Simulation summary

Within DFT (PBEsol), Pb7S5SeTe (R3m) (remark: without LO-TO splitting) is found to have a highest zone-center phonon of 226 cm-1.
PdTeO3 (P21/m) (+1% biaxial strain in the (001) plane, other dimensions held) was studied in rVV10 (remark: without LO-TO splitting), where its highest zone-center phonon equals 623 cm-1.
Mo2CuYO8 (P-1) was studied in DFT (PBEsol) (remark: without LO-TO splitting), where its highest zone-center phonon equals 870 cm-1.
Within PET-OMat-S (machine-learned potential), Cu3Au-type SnPt3 (+1% biaxial strain in the (001) plane) (remark: without LO-TO splitting) is found to have a highest zone-center phonon of 166 cm-1.
ordered AlSeCl0.5Br0.5 (Cm) (on the lattice of Al2Te2ClBr) was studied in rVV10 (remark: without LO-TO splitting), where its highest zone-center phonon equals 512 cm-1.
Sn7Pd5 (I4mm) was studied in DFT (PBEsol) (remark: without LO-TO splitting), where its highest zone-center phonon equals 202 cm-1.
rutile SnO2 (P42/mnm) (-2.4% biaxial strain in the (100) plane) was studied in r2SCAN meta-GGA (remark: without LO-TO splitting), where its highest zone-center phonon equals 778 cm-1. Experiment gives unstrained SnO2 (rutile, P42/mnm) a highest zone-centre phonon of 776 cm⁻¹ (B2g Raman).
Within SevenNet-0+D3(BJ) (machine-learned potential), Br3F (Cmc21) (at 2 GPa) (remark: without LO-TO splitting) is found to have a highest zone-center phonon of 504 cm-1.
NbTlNa2O4 (I-42m) (-3% biaxial strain in the (001) plane, other dimensions held) was studied in r²SCAN+D3(BJ) (remark: without LO-TO splitting), where its highest zone-center phonon equals 826 cm-1.
Ba2AgPO6 (I4/m) was studied in SevenNet-l3i5 (machine-learned potential) (remark: doubtful: it relaxed to a cell whose proportions differ from the given one's by over 8%; without LO-TO splitting), where its highest zone-center phonon equals 673 cm-1.
Within r²SCAN+D3(BJ), WSnS4 (P-6m2) (remark: without LO-TO splitting) is found to have a highest zone-center phonon of 414 cm-1.
BC8 Si (-3% biaxial strain in the (001) plane) was studied in r2SCAN meta-GGA (remark: without LO-TO splitting), where its highest zone-center phonon equals 495 cm-1. Experiment gives unstrained Si (diamond cubic, Fd-3m) a highest zone-centre phonon of 520.4 cm⁻¹ (Raman spectroscopy).